Crystal & Space group & System & experiment & Functional & Remark & Result \\
\hline
rhombohedral AsScSeTe$_2$ & #160 & - & - & DFT (LDA) & - & shear modulus (Hill average) 33.87 GPa; Young's modulus (Hill average) 83.32 GPa; elastic constant C11 104.3 GPa; elastic constant C12 27.80 GPa; elastic constant C13 31.79 GPa \\
silicon & - & - & shear modulus = 66.5 GPa, Young's modulus = 161 GPa (polycrystal, approximate value), C11 = 165.78 GPa (single crystal, 298 K), C12 = 63.9 GPa (diamond, 300 K), C44 = 79.5 GPa (cubic, single crystal, 298 K, picosecond acoustics) & DFT (LDA) & - & shear modulus (Hill average) 62.92 GPa; Young's modulus (Hill average) 154.9 GPa; elastic constant C11 159.8 GPa; elastic constant C12 63.91 GPa; elastic constant C44 75.49 GPa \\
rhombohedral AlBNSb & #160 & - & - & PET-OMat-S (machine-learned potential) & - & shear modulus (Hill average) 61.09 GPa; Young's modulus (Hill average) 153.5 GPa; elastic constant C11 217.0 GPa; elastic constant C12 55.78 GPa; elastic constant C13 39.38 GPa; elastic constant C33 243.5 GPa \\
monoclinic TiW$_5$N$_6$ & #12 & - & - & PET-OMat-S (machine-learned potential) & - & shear modulus (Hill average) 93.96 GPa; Young's modulus (Hill average) 253.7 GPa; Poisson's ratio (Hill average) 0.350; longitudinal speed of sound in a polycrystal 5.487 km/s; transverse speed of sound in a polycrystal 2.636 km/s; elastic Debye temperature 399.7 K \\
rhombohedral TiSi$_4$C$_5$ & #160 & - & - & PET-MAD-S 1.6+D3(BJ) (machine-learned potential) & - & shear modulus (Hill average) 136.8 GPa; Young's modulus (Hill average) 334.5 GPa; elastic constant C11 431.2 GPa; elastic constant C12 109.0 GPa; elastic constant C13 63.83 GPa; elastic constant C33 474.9 GPa \\
In5ScN6 & Pmm2 & - & - & DFT (PBE) & - & shear modulus (Hill average) 49.32 GPa; Young's modulus (Hill average) 130.7 GPa; Poisson's ratio (Hill average) 0.325; longitudinal speed of sound in a polycrystal 5.561 km/s; transverse speed of sound in a polycrystal 2.831 km/s \\
rhombohedral Mn$_2$RuNbO$_6$ & #146 & - & - & MACE-MPA-0 (machine-learned potential) & not the ground state & shear modulus (Hill average) 48.34 GPa; Young's modulus (Hill average) 131.7 GPa; elastic constant C11 258.7 GPa; elastic constant C12 152.1 GPa; elastic constant C13 129.6 GPa; elastic constant C33 161.7 GPa \\
tetragonal RuCoIr & #107 & - & - & PET-OMat-S (machine-learned potential) & - & shear modulus (Hill average) 170.2 GPa; Young's modulus (Hill average) 415.1 GPa; elastic constant C11 504.6 GPa; elastic constant C12 63.74 GPa; elastic constant C13 171.6 GPa; elastic constant C33 396.6 GPa \\
TaNbC2 & P-3m1 & - & - & PET-MAD-S 1.6 (machine-learned potential) & - & shear modulus (Hill average) 129.2 GPa; Young's modulus (Hill average) 328.6 GPa; highest zone-centre vibration of the computed cell 616.0 cm⁻¹; energy relative to the P3m1 order 4.745 meV/atom; Poisson's ratio (Hill average) 0.272; longitudinal speed of sound in a polycrystal 6.117 km/s \\
NbMoN2 & P-6m2 & - & - & MACE-MPA-0 (machine-learned potential) & - & shear modulus (Hill average) 177.7 GPa; Young's modulus (Hill average) 467.8 GPa; elastic constant C11 645.7 GPa; elastic constant C12 289.5 GPa; elastic constant C13 268.8 GPa; elastic constant C33 901.1 GPa \\
tetragonal Ba$_2$TiNbO$_6$ & #123 & - & - & SevenNet-0 (machine-learned potential) & - & shear modulus (Hill average) 81.05 GPa; Young's modulus (Hill average) 207.1 GPa; elastic constant C11 261.6 GPa; elastic constant C12 95.65 GPa; elastic constant C13 103.7 GPa; elastic constant C33 268.2 GPa \\
Bi6S2Se3Te4 & Cm & - & - & PET-OMat-S+D3(BJ) (machine-learned potential) & - & shear modulus (Hill average) 16.84 GPa; Young's modulus (Hill average) 43.38 GPa \\
cubic Li$_2$LaGa & #225 & - & - & MACE-MPA-0 (machine-learned potential) & - & shear modulus (Hill average) 27.40 GPa; Young's modulus (Hill average) 69.98 GPa; elastic constant C11 88.62 GPa; elastic constant C12 34.07 GPa; elastic constant C44 27.49 GPa; Poisson's ratio (Hill average) 0.277 \\
TaNb & Pm-3m & - & - & MACE-MPA-0 (machine-learned potential) & - & shear modulus (Hill average) 20.15 GPa; Young's modulus (Hill average) 58.19 GPa; elastic constant C11 230.2 GPa; elastic constant C12 145.7 GPa; elastic constant C44 11.65 GPa; Poisson's ratio (Hill average) 0.444 \\
monoclinic Fe$_2$CoCu & #10 & - & - & EAM (force field) & - & shear modulus (Hill average) 38.16 GPa; Young's modulus (Hill average) 104.9 GPa; Poisson's ratio (Hill average) 0.374; longitudinal speed of sound in a polycrystal 4.756 km/s; transverse speed of sound in a polycrystal 2.132 km/s; elastic Debye temperature 316.5 K \\
infinite-layer CaCuO$_2$ & - & - & - & SevenNet-0 (machine-learned potential) & - & shear modulus (Hill average) 58.06 GPa; Young's modulus (Hill average) 148.9 GPa; elastic constant C11 268.3 GPa; elastic constant C12 145.2 GPa; elastic constant C13 30.11 GPa; elastic constant C33 159.9 GPa \\
orthorhombic HfZr$_2$TiN$_4$ & #25 & - & - & MACE-MPA-0 (machine-learned potential) & - & shear modulus (Hill average) 132.8 GPa; Young's modulus (Hill average) 340.9 GPa; Poisson's ratio (Hill average) 0.284; longitudinal speed of sound in a polycrystal 7.241 km/s; transverse speed of sound in a polycrystal 3.979 km/s; elastic Debye temperature 585.0 K \\
L12-ordered FeAu$_3$ & - & - & - & PET-OMat-S (machine-learned potential) & not the ground state & shear modulus (Hill average) 12.01 GPa; Young's modulus (Hill average) 34.96 GPa; elastic constant C11 138.1 GPa; elastic constant C12 127.8 GPa; elastic constant C44 20.90 GPa; Poisson's ratio (Hill average) 0.456 \\
rhombohedral In$_2$SeS & #160 & - & - & SevenNet-0+D3(BJ) (machine-learned potential) & - & shear modulus (Hill average) 14.64 GPa; Young's modulus (Hill average) 38.89 GPa; elastic constant C11 75.24 GPa; elastic constant C12 34.95 GPa; elastic constant C13 17.73 GPa; elastic constant C33 56.56 GPa \\
RhPtPb4 & Cmme & - & - & MACE-MPA-0 (machine-learned potential) & - & shear modulus (Hill average) 20.38 GPa; Young's modulus (Hill average) 55.85 GPa; Poisson's ratio (Hill average) 0.370; longitudinal speed of sound in a polycrystal 2.742 km/s; transverse speed of sound in a polycrystal 1.244 km/s; elastic Debye temperature 145.4 K \\
cubic cesium arsenide & #225 & under an applied pressure of 2 GPa & - & DFT (LDA) & - & shear modulus (Hill average) 8.76 GPa; Young's modulus (Hill average) 23.79 GPa; elastic constant C11 29.71 GPa; elastic constant C12 26.88 GPa; elastic constant C44 22.89 GPa \\
B1 scandium phosphide & - & - & - & PET-OMat-S (machine-learned potential) & - & shear modulus (Hill average) 59.37 GPa; Young's modulus (Hill average) 146.3 GPa; elastic constant C11 207.3 GPa; elastic constant C12 33.14 GPa; elastic constant C44 45.73 GPa \\
cubic Sn$_4$Se$_3$S & #221 & - & - & MACE-MPA-0 (machine-learned potential) & - & shear modulus (Hill average) 20.05 GPa; Young's modulus (Hill average) 53.09 GPa; elastic constant C11 112.7 GPa; elastic constant C12 18.93 GPa; elastic constant C44 10.41 GPa; Poisson's ratio (Hill average) 0.324 \\
hexagonal SiGe & #194 & - & - & DFT (PBEsol) & - & shear modulus (Hill average) 56.37 GPa; Young's modulus (Hill average) 137.4 GPa; elastic constant C11 165.0 GPa; elastic constant C12 47.47 GPa; elastic constant C13 32.30 GPa \\